Calculated properties

Task: estimate the r2SCAN result for WMoSiGe3 in Cm (+1% uniaxial strain along [100]).
Answer: atomic volume 15 Å^3/atom

Task: estimate the HISS result for Cu₂Al₂TeSeS₂ in #1.
Answer: atomic volume 21 Å^3/atom

Task: estimate the WC result for Sr2AgAuAsPO8 in Amm2.
Answer: calculated band gap 0.7 eV

Task: estimate the PET-MAD-S 1.6 (machine-learned potential) result for Cd₂HgSe₂Te in #156.
Answer: arithmetic mean of the Voigt and Reuss shear moduli 14.30 GPa, VRH Young's modulus 38.66 GPa, C11 66.70 GPa, C12 33.72 GPa, C13 29.73 GPa and C33 71.95 GPa

Task: estimate the r2SCAN+SOC result for Sr₂MgCu in #99.
Answer: calculated band gap 0.0 eV

Q: What does rVV10 give for VInSbF6 in P3 (-1% biaxial strain in the (0001) plane)?
A: The lowest ω_opt(Γ) (< 0 if imaginary) is 78.20 cm^-1.

Task: estimate the GW (G₀W₀@PBE) result for CsHO in #36 (+3% biaxial strain in the (001) plane).
Answer: calculated smallest direct gap 5.774 eV

Task: estimate the r2SCAN result for NbRu₂Pt in #123 (+3.38% shear strain between [100] and [001]).
Answer: avg. NN distance rNN 2.699 Å, shortest bond length from Ru to its first coordination sphere 2.699 Å and distance from Ru to its farthest first-shell neighbor 2.792 Å

Task: estimate the HISS+SOC result for Cd2As2O7 in C2/c.
Answer: atomic volume 14 Å^3/atom
Measurements on Cd2As2O7 (C2/m) find a volume of 13.55 Å³/atom (293 K, diffraction).

Q: What does LDA give for Sr₂CoO₃ in #71?
A: The DOS within ~0.2 eV of EF is 0.776 states/eV per atom, the spin polarization near EF is -84.90 % and the highest spin moment of any atom is 1.308 Bohr magnetons.

Task: estimate the r2SCAN result for ScPtAs in #216.
Answer: crystallographic density Dx 9.049 g cm⁻³, avg. NN distance rNN 2.658 Å, lattice parameter a 6.137 Å and avg. NN distance at the Pt site (8 neighbors) 2.658 Å

Q: What does HISS+SOC give for LaScNi₂Al₂ in #164?
A: The atomic volume is 19 Å^3/atom.